Calculated properties

Compound & Symmetry & Theory & Transverse speed of sound in a polycrystal [km/s] & Elastic Debye temperature [K] & expt. \\
\hline
Hf5CPN3 & Cm & PET-OMat-S (machine-learned potential) & 3.158 & 443.1 & - \\
Ga3In3P5Sb & Pm & PET-OMat-S (machine-learned potential) & 2.700 & 305.5 & - \\
Sc2Al3Ga & R-3m & PET-OMAD-S (machine-learned potential) & 3.993 & 506.4 & - \\
B8As4BiSb3 & I-4m2 & PET-OMat-S (machine-learned potential) & 3.806 & 490.6 & - \\
ScNi2Al3 & P-3m1 & DFT-PBEsol & 3.107 & 427.9 & - \\
intermetallic Fe3Pt6Ni2Ag & C2/m & MACE-MPA-0 (machine-learned potential) & 2.352 & 323.2 & - \\
potassium rubidium fluoride KRb5F6 & C2/m & PET-MAD-S 1.6+D3(BJ) (machine-learned potential) & 2.008 & 241.0 & - \\
intermetallic IrPd & P4/mmm & PW91 & 2.507 & 340.7 & - \\
Ni2GeSi & Pmm2 & DFT-PBE & 2.312 & 334.4 & - \\
intermetallic Mn2Co2Al3In & Fmmm & PET-OMat-S (machine-learned potential) & 3.054 & 429.2 & - \\
PdRbCsBrCl5 & Imm2 & PET-OMAD-S+D3(BJ) (machine-learned potential) & 1.579 & 175.9 & - \\
AlIn3N4 & P-43m & PET-OMat-S+D3(BJ) (machine-learned potential) & 3.333 & 456.9 & - \\
sodium silver lithium sulfide NaAg3Li4S4 & P-43m & PBE+D3(BJ) & 2.102 & 271.6 & - \\
Cd2Al3GaS8 & C2 & SevenNet-0 (machine-learned potential) & 2.499 & 289.1 & - \\
Ta6SnSb & Pm-3 & SevenNet-l3i5 (machine-learned potential) & 1.931 & 243.7 & - \\
Cd2Y2Cs2TeSe5 & Amm2 & PET-OMat-S+D3(BJ) (machine-learned potential) & 1.274 & 133.7 & - \\
aluminum niobium oxide AlNbO4 & Pbcn & r2SCAN+rVV10 & 4.922 & 759.5 & - \\
scandium gallium aluminum nitride Sc2GaAlN4 & Cm & DFT-r2SCAN & 5.336 & 812.1 & - \\
ordered Cs0.25Rb0.75F & Pm-3m & PET-MAD-S 1.6 (machine-learned potential) & 1.787 & 206.8 & - \\
intermetallic RhCo3Ni & Imm2 & MACE-MPA-0 (machine-learned potential) & 3.319 & 484.1 & - \\
cesium vanadium chromium fluoride Cs3V2CrF12 & Amm2 & PET-OMat-S (machine-learned potential) & 2.007 & 249.9 & - \\
zinc-blende Sn0.5Ge0.5 & - & DFT-PBE & 2.343 & 248.8 & - \\
ordered Si0.875Ge0.125 & P-43m & MACE-MPA-0 (machine-learned potential) & 4.201 & 505.9 & - \\
NaLiMgMn3O8 & R3m & PET-OMat-S (machine-learned potential) & 3.671 & 547.6 & - \\
aluminum indium tungsten oxide Al4In2WO12 & P1 & MACE-MPA-0+D3(BJ) (machine-learned potential) & 3.134 & 480.7 & - \\
intermetallic YSc3Pt4Bi4 & P-43m & DFT-PBEsol & 2.049 & 240.3 & - \\
cadmium magnesium zinc telluride Cd3MgZn2Te6 & P31m & SevenNet-l3i5 (machine-learned potential) & 1.608 & 166.2 & - \\
ordered Al0.5Ga0.5P & P-4m2 & DFT-PBE & 3.916 & 468.5 & - \\
GaAlIn2P2As2 & Fmm2 & PET-MAD-S 1.6+D3(BJ) (machine-learned potential) & 2.742 & 316.0 & - \\
Ga7AlC2O8 & P1 & MACE-MPA-0 (machine-learned potential) & 3.066 & 423.3 & - \\
CsRbHfF6 & P3m1 & DFT-PBE & 1.350 & 166.6 & - \\
MgTiO3 & C2/m & DFT-PBE & 3.188 & 474.8 & MgTiO3 (R-3): Debye temperature 687 K (from elastic constants, from the density and sound velocities measured by Liebermann); MgTiO3 (ilmenite structure, R-3): transverse speed of sound 4.49 km/s (polycrystal) \\